At the PBE+D3 level, sulfur in No. 152 (external pressure of 1.5 GPa) (remark: without LO-TO splitting) shows a highest optical phonon frequency at Γ of 455 cm-1. As measured, S (Fddd) at ambient pressure has a highest zone-centre phonon of 476.8 cm⁻¹ (vibrational spectroscopy below 20 K).

At the GGA-PBEsol level, NiCO3 in R-3c (remark: without LO-TO splitting) shows a highest optical phonon frequency at Γ of 1431 cm-1.

According to PET-OMAD-S (machine-learned potential), gallium antimonide (+3% [111] uniaxial strain, lateral dimensions fixed) (remark: without LO-TO splitting) has a highest optical phonon frequency at Γ of 208 cm-1. When GaSb (F-43m) is measured, the highest zone-centre phonon is 226 cm⁻¹ (by Raman scattering, on a bulk sample).

According to PET-MAD-S 1.6 (machine-learned potential), ordered Mg0.4Zn0.6S0.6Se0.4 in No. 160 (remark: without LO-TO splitting) has a highest optical phonon frequency at Γ of 393 cm-1.

At the GGA-PBE level, a 2D form of lead iodide (remark: without LO-TO splitting) shows a highest optical phonon frequency at Γ of 115 cm-1.

At the PET-MAD-S 1.6 (machine-learned potential) level, CsCl-type ruthenium aluminide (external pressure of 6 GPa) (remark: without LO-TO splitting) shows a highest optical phonon frequency at Γ of 340 cm-1.

At the PET-OMat-S (machine-learned potential) level, AlInO3 in No. 194 (remark: without LO-TO splitting) shows a highest optical phonon frequency at Γ of 746 cm-1.

At the MACE-MPA-0 (machine-learned potential) level, NiIr2Si6 in No. 71 (remark: without LO-TO splitting) shows a highest optical phonon frequency at Γ of 354 cm-1.